La$_{3}$SiN$_{3}$Se$_{2}$ (space group R$\bar{3}$); DFT-r2SCAN; mean Bader effective charge Q$_{B}$ of La 1.92 e; mean Bader effective charge Q$_{B}$ of Si 3.14 e; mean Bader effective charge Q$_{B}$ of N -2.08 e; mean Bader effective charge Q$_{B}$ of Se -1.33 e
SrMgGe (space group P$\bar{6}$2m); DFT-r2SCAN; total solar absorptance of an opaque surface 48 %; luminous transmittance T$_{lum}$ for a 10 nm thin film 17 %; hyperbolic bandwidth 0.00 eV; mean imaginary part of the interband dielectric function from 800 to 2500 nm 4.4
CaSnO3 (space group R-3c); DFT-r2SCAN; average atomic basin volume of calcium from Bader analysis 12.1 Å^3; average atomic basin volume of tin from Bader analysis 9.5 Å^3; average atomic basin volume of oxygen from Bader analysis 13.7 Å^3
Fe$_{3}$Ni$_{3}$Al$_{2}$ (space group Pmmm); DFT-r2SCAN; aluminum electric field gradient (V$_{zz}$) 0.63 ×10²¹ V/m²; asymmetry parameter of the electric field gradient at Al 0.60; magnitude of C$_{Q}$(Al) 2.22 MHz; highest NQR transition frequency for Al 0.628 MHz
BiRhSe (space group P2$_{1}$3); DFT-r2SCAN; r2SCAN E$_{g}$ w/o SOC 0.43 eV
LaZn (space group Pnma); DFT-r2SCAN; orbital-resolved DOS at E$_{F}$ for La 5d (eV⁻¹ per La atom) 0.77; orbital-resolved DOS at E$_{F}$ for La 4f (eV⁻¹ per La atom) 0.083; orbital-resolved DOS at E$_{F}$ for Zn 3d (eV⁻¹ per Zn atom) 0.009
C₄H₅EuN₂O₇S (space group P2₁/c); r²SCAN+rVV10; volume per atom 10 A^3/atom [measured: volume 10.64 Å³/atom (293 K, diffraction)]
K$_{3}$Pa$_{2}$UN$_{6}$ (space group C2/m); DFT-r2SCAN; formation energy per atom -1.4 eV/atom
TiTaSi$_{2}$As$_{2}$ (space group P4mm); DFT-r2SCAN; shortest Si–Si distance 2.46 Å; minimum Ti–As interatomic distance 2.65 Å; minimum Ta–Si interatomic distance 2.68 Å; minimum Ta–As interatomic distance 2.69 Å
BaLaNiNbO$_{6}$ (space group P1); r²SCAN+U; hole effective mass along a direction 21° from [01$\bar{1}$] 3.3 m₀; hole effective mass m$_{h}$* at 23° from the (001) normal 4.4 m₀; m$_{h}$* (21° from a*) 5.9 m₀
AgGaTeSe (space group Cc); r²SCAN+rVV10; C$_{11}$ 82.6 GPa; C$_{12}$ 35.2 GPa; C$_{13}$ 47.6 GPa; C$_{22}$ 83.1 GPa; C$_{23}$ 47.6 GPa; C$_{33}$ 64.2 GPa
SrScIr$_{4}$ (space group F$\bar{4}$3m); DFT-r2SCAN; Im ε$_{inter}$ at ħω = 0.5 eV 57; Im ε$_{inter}$ at ħω = 0.75 eV 68; Im ε$_{inter}$ at ħω = 1 eV 55; Im ε$_{inter}$ at ħω = 1.25 eV 54; Im ε$_{inter}$ at ħω = 1.5 eV 62; Im ε$_{inter}$ at ħω = 2 eV 43
Ca$_{3}$PtCu (space group Pmmn); DFT-r2SCAN; unscreened Drude plasma frequency ħω_p 3.99 eV; smallest eigenvalue of the unscreened plasma frequency tensor 3.03 eV; lowest-energy plasmon 9.63 eV; quasi-static Q$_{LSPR}$ (−ε$_{1}$/ε$_{2}$) at 633 nm 0.87; total solar absorptance of an opaque surface 40 %; luminous transmittance T$_{lum}$ for a 10 nm thin film 50 %
YbAgF$_{4}$ (space group I4/mcm); DFT-r2SCAN; net magnetization 0.0 Bohr magnetons per atom
Ni$_{6}$GeSb (space group Pmm2); DFT-r2SCAN; mean Bader effective charge Q$_{B}$ of Ni -0.08 e; mean Bader effective charge Q$_{B}$ of Ge 0.13 e; mean Bader effective charge Q$_{B}$ of Sb 0.33 e
Cs$_{2}$SrEuBi$_{2}$ (space group P$\bar{4}$m2); r²SCAN+rVV10; volume per atom 48 A^3/atom